First-principles data

Within r²SCAN, CoHfSi (space group Pnma, No. 62) (+2.4% biaxial strain in the (001) plane, other dimensions held) is found to have a mean distance to the closest neighbouring atom of 2.473 angstrom, a d_min(Hf–first shell) of 2.715 angstrom and a longest Hf–X distance (X = first-shell neighbor) of 3.390 angstrom.
Within PBEsol, ordered Hf0.75Zr0.25O2 (space group I-42m, No. 121) (+2% biaxial strain in the (001) plane) is found to have a CBM effective mass of 0.77 m₀.
Hf2PtS2Se4 (space group Cm, No. 8) (-2% uniaxial strain along [001]) was studied in HSE06+D3(BJ), where its CBM effective mass equals 1.23 m₀.
PtS6Sn2 (space group P-3m1, No. 164) was studied in LDA, where its calculated direct gap Eg,dir equals 1.500 eV.
NaNbSe2 (space group P-6m2) was studied in MGGAC, where its mh* (harmonic average over directions) equals 0.746 m₀.
rhombohedral Lu6MoO12 (space group R-3) was studied in PBEsol0, where its elastic stiffness constant C33 equals 303.9 GPa, its elastic stiffness constant C44 equals 85.56 GPa, its Voigt-Reuss-Hill Poisson ratio ν_VRH equals 0.308, its longitudinal acoustic velocity (polycrystalline average) equals 5.389 km s⁻¹, its transverse sound velocity vt of the polycrystalline aggregate equals 2.840 km s⁻¹ and its θD from elastic constants equals 407.6 K.
MgIr2O6 (space group Cmmm) was studied in LDA (remark: doubtful: it includes the strain energy of another functional's geometry), where its enthalpy of formation equals -1.6 eV/atom.
SrRu2O6 (space group P-31m) (-0.75% biaxial strain in the (11-20) plane) was studied in HSE06, where its calculated VBM–CBM gap equals 0.0 eV. As measured, unstrained SrRu2O6 (P-31m) has a band gap of 0.4 eV (single crystal, 10 K, Ru L3 RIXS).